Calculated properties

SeS2 [P1] | r²SCAN+D3(BJ) | calculated largest energy gap near the Fermi level: 1.794 eV | calculated E_LUMO − E_HOMO: 1.794 eV
YPt2Ge [Pnma], (110) surface, 7.6 Å film | HISS | calculated energy band gap: 0.00 eV
trigonal barium metatantalate [No. 162] | GAM (remark: doubtful) | electron effective mass m*: 7.70 m0
TiMoReS6 [Cm], sheet, 2 layers | r²SCAN+D3(BJ) | mean nearest-neighbour (NN) spacing: 2.386 Å | thickness excluding van der Waals radii: 9.127 Å | average layer spacing d_avg: 6.061 Å
hexagonal Ba2Al(10-10) slab [No. 189], film thickness 7.6 Å | HSE06 hybrid DFT | WF: 2.08 eV
YCo2BGe [I4mm], (100) surface, 7.4 Å film | DFT (PBEsol) | DOS within ~0.2 eV of EF: 0.511 states/eV per atom
TlO3Cl [R3m], (11-20) surface, 6.0 Å film | GAM | E_vac − E_VBM: 6.62 eV
ZrPt8 [I4/mmm], (100) surface, 8.4 Å film | r2SCAN meta-GGA (remark: doubtful) | DOS within ~0.2 eV of EF: 1.115 states/eV per atom
La2Rh3ZnSi4 [P-4m2], neutral Si vacancy (site 2 of 3), 40-atom cell, from the pure elements | DFT (PBEsol) | formation energy E_f: 2.25 eV
Ir4Ag3 [Fmmm] | BEEF-vdW | DOS within ~0.4 eV of EF: 0.756 states/eV per atom
orthorhombic Au6CuAl2 [No. 69] | DFT (PBEsol) | DOS within ~0.2 eV of EF: 0.285 states/eV per atom
orthorhombic Ca3InN3 [No. 63] | HSE06 hybrid DFT | calculated largest energy gap near the Fermi level: 0.949 eV | calculated E_LUMO − E_HOMO: 0.949 eV
orthorhombic HfTi3N [No. 31], neutral N-site vacancy (VN), 30 atoms per supercell | DFT (PBEsol) | DOS within ~0.4 eV of EF: 0.914 states/eV per atom
rhombohedral Ga3Al4As7 [No. 146], neutral As-site vacancy (VAs) (site 3 of 3), 28 atoms per supercell | r2SCAN meta-GGA | avg. 1NN radial relaxation around the defect (+ outward, − inward): -0.231 Å | greatest distance moved by any host atom: 0.249 Å
monoclinic CaY2HfP4 [No. 10] | HISS | DOS within ~0.4 eV of EF: 0.069 states/eV per atom
RhPd4Ni4, (100) film, about 8 Å thick (on the ordered crystal's own axes), with Co for the outermost Ni | BEEF-vdW | net magnetic moment μ: 0.86 μB/atom
tetragonal perovskite strontium hafnate, Ta-for-Hf substitution (TaHf), x_Ta = 25% | HLE17 (remark: doubtful) | calculated largest energy gap near the Fermi level: 3.532 eV; vs experiment: undoped SrHfO3 (cubic perovskite, Pm-3m): band gap 6.1 eV
cubic NaBaHgSb [No. 216], neutral Hg-site vacancy (VHg), 32-atom cell, μi = μi(pure element) | r²SCAN+rVV10 (remark: doubtful: it includes the strain energy of another functional's geometry) | formation energy E_f: 0.36 eV
Sc2AgAl2 [P4/mbm], Au substituting for Ag, 1 in 6 | r2SCAN meta-GGA | substitution energy: -1.19 eV
monoclinic ordered Hf0.75Zr0.25Se0.25Te1.75 [No. 8], 2D sheet, 1 monolayer | rVV10 | WF: 4.84 eV
hexagonal cesium magnesium iodide(10-10) slab [No. 194], film thickness 7.0 Å | sX-LDA (remark: doubtful: it includes the strain energy of another functional's geometry) | γ_surf: 0.09 J m-2
monoclinic La6SiGe2Se3 [No. 12], neutral antisite Si on the Ge sublattice (SiGe), 36-atom cell, μi = μi(pure element) | r2SCAN meta-GGA | formation energy E_f: 0.52 eV
monoclinic Hf5Nb3In4 [No. 8] | MACE-MPA-0 (machine-learned potential) (remark: doubtful: it relaxed to a cell whose proportions differ from the given one's by over 8%) | formation energy per atom: -0.07 eV per atom
tetragonal Nb2VSi2 [No. 127] | r²SCAN+SOC | DOS within ~0.2 eV of EF: 0.674 states/eV per atom
CdZnSSe [Pmm2] | r2SCAN meta-GGA | calculated largest energy gap near the Fermi level: 1.522 eV | calculated E_LUMO − E_HOMO: 1.522 eV; vs experiment: Cd0.5Zn0.5S0.5Se0.5 (wurtzite, P63mc): band gap 2.43 eV (film, 300 K, optical transmission)
AgBSe2, Ga-for-B substitution (GaB) in a sheet, 1 out of 8 | DFT-LDA (remark: doubtful: it includes the strain energy of another functional's geometry) | substitution energy: -0.81 eV
trigonal Pt2Ni2Cu2Al9 [No. 164], Sn-for-Al substitution (SnAl) (next to 6 Ni), 1 out of 27 | r2SCAN meta-GGA | cell length a: 4.162 Å | unit-cell parameter c: 14.96 Å | average of the 6 shortest interatomic distances from the doping site: 2.557 Å | relative change in volume per atom: 1.085 %
orthorhombic AgSn5 [No. 69], neutral antisite Ag on the Sn sublattice (AgSn) (site 2 of 3), 24 atoms per supercell | DFT (PBEsol) | DOS within ~0.4 eV of EF: 0.463 states/eV per atom
rhombohedral ruthenium metal(0001) slab [No. 166], film thickness 17.1 Å | HSE06 hybrid DFT | DOS within ~0.2 eV of EF: 0.721 states/eV per atom
trigonal TlCdAsBr6(11-20) slab [No. 149], film thickness 3.5 Å | r2SCAN meta-GGA | E_vac − E_VBM: 6.67 eV
tetragonal zircon bismuth orthovanadate(100) slab [No. 141], film thickness 11.0 Å | HSE06 hybrid DFT | mean nearest-neighbour (NN) spacing: 1.794 Å | film thickness measured between the outermost atomic centers: 9.836 Å | minimum nearest-neighbour distance: 1.643 Å
tetragonal CaAu2Si2 [No. 139] | DFT (PBEsol) | volume per atom: 18.5 A^3/atom; vs experiment: volume 18.70 Å³/atom (diffraction)